We ran PBEsol on a (100) slab of InAlAsSb (#31) (10.8 Å thick layer) and found that its EA is 3.92 eV.

We ran HSE06 on tellurium trioxide (TeO3) (#167) (remark: doubtful) and found that its enthalpy of formation is -0.78 eV/atom. As measured, TeO3 (R-3c) has a formation enthalpy of -352 kJ/mol, or -0.911 eV/atom.

We ran r2SCAN on As_Si (next to 2 Si and 6 Zr) in zirconium disilicide (ZrSi2) (#15) (sublattice concentration 1/20) and found that its mean density of states in a window of roughly ±0.4 eV centred on EF is 0.291 states/eV per atom.

We ran PBEsol on a neutral Fe vacancy (site 1 of 3) in ScHf2Fe9 (R-3m) (36-atom cell, from the pure elements) (remark: doubtful: it relaxed to a cell whose proportions differ from the given one's by over 8%) and found that its ΔEf is 2.77 eV.

We ran rVV10 on TeOSe (#11) and found that its computed largest Eg near the Fermi energy is 0.999 eV and its computed energy of the lowest unoccupied state relative to the highest occupied state is 0.999 eV.

We ran EAM (force field) on Co4Pd5Ni4 (#87) and found that its bulk modulus B is 166 GPa.

We ran PBEsol on Nb_Ti in titanium disilicide (TiSi2) (#153) (sublattice concentration 1/9) and found that its mean density of states in a window of roughly ±0.4 eV centred on EF is 0.389 states/eV per atom.

We ran r2SCAN on magnesium zirconate (MgZrO3) (#62) and found that its electron band mass is 1.13 m_0.

We ran r2SCAN on a neutral Au-on-Ca antisite in CaLaAuSn (F-43m) (32-atom cell, from the pure elements) and found that its ΔEf is 1.38 eV.

We ran GW (G0W0@r2SCAN) on indium sulfide (In2S3) (#55) and found that its computed largest Eg near the Fermi energy is 2.194 eV and its computed energy of the lowest unoccupied state relative to the highest occupied state is 2.194 eV. Measurements on In2S3 (I41/amd) find a band gap of 2.12 eV (powder, optical characterisation).

We ran PBEsol on a (010) slab of Ag2Au2AsF (#43) (3.6 Å thick layer) and found that its specific surface energy is 0.60 J m⁻².

We ran HSE06 on Cd_In in Ti5In3 (#193) (sublattice concentration 1/12) and found that its mean density of states in a window of roughly ±0.4 eV centred on EF is 0.807 states/eV per atom.

When a (10-10) slab of YScPt (#189) (6.1 Å thick layer) is calculated with r2SCAN+SOC, the computed band-gap energy is 0.00 eV.

We ran DD-r2SCANH on C_N (site 1 of 4) in Ba2TaN3 (#15) (sublattice concentration 1/12) (remark: doubtful) and found that its computed largest Eg near the Fermi energy is 1.339 eV.

When Hg_Al (next to 2 Al and 6 Cu) in Ca2Cu7Al3 (#10) (sublattice concentration 1/6) is calculated with r2SCAN, the mean density of states in a window of roughly ±0.4 eV centred on EF is 0.415 states/eV per atom.

When RhCu3Al6 (#156) is calculated with HSE06, the mean density of states in a window of roughly ±0.4 eV centred on EF is 0.155 states/eV per atom.